Q: What does HSE06 give for ordered Ti5Ta0.5Nb0.5 (C2/m, monoclinic) (ε_biax = +1.2% in the (001) plane)?
A: The near-Fermi-level density of states (DOS, window half-width ≈ 0.4 eV) is 1.052 states/eV per atom, the energy difference ΔE with respect to the unstrained lattice is 1.706 meV per atom and the mean in-plane stress (negative in compression) is 1.306 GPa.

Task: estimate the PBEsol result for hafnium oxide (HfO2) (Pa-3, cubic) (remark: doubtful: two programs disagree under PBEsol).
Answer: volume per atom 11.2 Å³ per atom
In the lab, HfO2 (P21/c) shows a volume of 11.53 Å³/atom (diffraction).

Task: estimate the r²SCAN+SOC result for Rh2Pt4In7Sn (Pm) (-1.6% uniaxial strain along [100]).
Answer: near-Fermi-level density of states (DOS, window half-width ≈ 0.4 eV) 0.454 states/eV per atom

Task: estimate the r²SCAN result for ScAl6GaAs8 (P3m1, trigonal).
Answer: density ρ 3.865 g/cm³, avg. NN distance r_NN 2.470 angstrom, lattice constant a 4.028 angstrom, cell length c 26.79 angstrom and average distance from the As site to its 4 nearest neighbors 2.483 angstrom

Q: What does EAM (force field) give for PdCoPt2 (P4/mmm)?
A: The min. optical phonon freq. at Γ (imag. as negative) is 113.0 cm⁻¹.

Q: What does PBEsol+DMFT give for VCr2AlB4 (Pmmm, orthorhombic)?
A: The largest lasting magnetic moment of any d shell in the paramagnetic regime is 0.225 μ_B, the maximum instantaneous local moment of a d shell is 1.886 μ_B and the quasiparticle mass renormalisation is 1.267.

Q: What does PBEsol give for NaLa2TaO6 (P21/c) (+1.5% shear strain between [010] and [001]) (remark: doubtful)?
A: The orientationally averaged effective hole mass (harmonic average) is 2.961 mₑ.

Q: What does HISS give for infinite-layer SrCuO2 (P4/mmm) (+1.5% uniaxial strain along [001])?
A: The calculated energy band gap is 0.00 eV.
Experiment gives unstrained SrCuO2 (phase not stated) an optical gap of 1.8 eV.